r²SCAN run on ordered In₀.₇₅Al₀.₂₅As₀.₆₂₅P₀.₁₂₅Sb₀.₂₅ (space group Imm2) finished: mean nearest-neighbour (NN) distance of arsenic for a coordination number of 4 = 2.619 angstrom
GGA-PBEsol run on WHfC (space group P3m1), (11-20)-oriented surface, 4.6 Å thick finished: surface energy = 3.2 J/m²
r²SCAN run on TiRuIrAl (space group Cmm2), neutral Ir-on-Ti antisite, under +3.6% of biaxial strain in the (110) plane, 32-atom cell (remark: doubtful) finished: total magnetization of the cell = 0.475 μB, maximum spin magnetic moment on a single atom = 0.151 μB
r²SCAN+D4 run on Al2BN3 (space group Cmc21) finished: calculated minimum direct band gap = 5.492 eV
TPSS run on ordered Zr₀.₅Ti₀.₅O₂, (001) thin film, t_film ≈ 8 Å, surface ∥ parent {001}_tet finished: conduction band minimum below the vacuum level = 3.6 eV
AM05 run on Hf2TaNbC4 (space group C2/m), (010) surface, 6.4 Å film finished: near-Fermi-level density of states (DOS, window half-width ≈ 0.2 eV) = 0.414 states/eV per atom
optB88-vdW run on Re3Ni (space group P63/mmc), (0001) surface, 8.7 Å film finished: E_vac − EF = 5.3 eV
LDA run on CrCuS₂ (space group R3m), at a (0001) biaxial strain of +3% finished: maximum spin magnetic moment on a single atom = 2.798 μB; vs measured: unstrained CrCuS2 (R3m): ordered moment 2.37 μB (for Cr, by neutron diffraction)
LDA+SOC run on rock-salt NaBr (space group Fm-3m), (001) surface, 15.1 Å film finished: calculated energy band gap = 3.7 eV; vs measured: bulk NaBr (NaCl structure, Fm-3m): band gap 7.5 eV
LAK run on Mg₃Al₃In₂ScO₁₂ (space group Cm) finished: conduction-band effective mass = 0.38 m₀
GGA-PBE run on Ag₂S (space group Cmcm), (100)-oriented surface, 6.9 Å thick finished: average distance from each atom to its closest neighbor = 2.410 angstrom, film thickness (nucleus to nucleus) = 5.042 angstrom, smallest interatomic separation = 2.362 angstrom
GGA-PBE run on NiPdSi₂ (space group Pmc2₁), (010)-oriented surface, 5.9 Å thick finished: E_vac − EF = 4.3 eV